First-principles data

TiMoC [I-4m2] was studied in PET-MAD-S 1.6 (machine-learned potential) (remark: without LO-TO splitting), where its highest Γ-point phonon frequency equals 731 cm-1. Ta2VWC2 [P3m1] was studied in PBEsol, where its mean density of states in a window of roughly ±0.2 eV centred on E_F equals 0.399 states/eV per atom, its G_H equals 140.5 GPa, its VRH Young's modulus equals 359.7 GPa, its elastic stiffness c11 equals 497.7 GPa, its elastic stiffness c12 equals 168.4 GPa and its elastic stiffness c13 equals 156.7 GPa. Within PBEsol, Al4SbAs3 [I-42m] is found to have an average electron effective mass of 0.18 m₀. NaInSe2 [C2/m] was studied in PBEsol, where its G_H equals 25.18 GPa, its VRH Young's modulus equals 62.97 GPa, its ω_max(Γ) of the simulation cell equals 201.2 cm-1, its VRH Poisson's ratio equals 0.250, its longitudinal sound speed in the polycrystalline material equals 3.829 km s⁻¹ and its shear sound speed (polycrystalline) equals 2.210 km s⁻¹. Within LDA, rutile RuO2 (uniaxial strain ε = +0.75% along [110]) is found to have a mean density of states in a window of roughly ±0.2 eV centred on E_F of 0.581 states/eV per atom, an E(ε) − E(0) of 0.699 meV atom⁻¹ and a uniaxial stress (+ tensile, − compressive) of 3.479 GPa. Within LAK, CdTe is found to have a cell volume per atom of 37.6 Å³/atom. As measured, it has a volume of 34.01 Å³/atom (diffraction). Within LDA, K2HgO2 [I4/mmm] is found to have a cell volume per atom of 19.6 Å³/atom. In experiments on it, the volume is 21.47 Å³/atom (diffraction). Within PBEsol, Zr3Sc [Pm-3m] is found to have a cell volume per atom of 22.3 Å³/atom. NaCl-type GaTe was studied in PBE+D3(BJ), where its cell volume per atom equals 25.0 Å³/atom. Experiment gives GaTe (C2/m) a volume of 29.94 Å³/atom (diffraction). rock-salt LaSe [Fm-3m] was studied in PBEsol, where its cell volume per atom equals 27.2 Å³/atom. In the lab, it shows a volume of 27.82 Å³/atom (diffraction). Al2AsSb [P-4m2] (+1% biaxial strain in the (001) plane) was studied in PBEsol on HSE06 bands + spin-orbit coupling (remark: doubtful), where its μ_h (300 K, directional average) equals 307.5 cm² V⁻¹ s⁻¹, its mean in-plane hole mobility at 300 K (plane of strain) equals 320.2 cm² V⁻¹ s⁻¹ and its hole drift mobility perpendicular to the plane of strain (T = 300 K) equals 282.1 cm² V⁻¹ s⁻¹. MgCd [Pmma] was studied in PBEsol, where its cell volume per atom equals 20.5 Å³/atom. In experiments on it, the volume is 21.31 Å³/atom (diffraction).